crystal & space group & case & method & average volume per atom [Å3/atom] & observed \\
\hline
face-centered cubic silver & - & (111) biaxial strain, ε = +1.5% & PBEsol & 16.9 & unstrained Ag (Fm-3m): volume 17.06 Å³/atom (diffraction) \\
WPt & P$\bar{1}$, triclinic & - & r²SCAN & 15.4 & - \\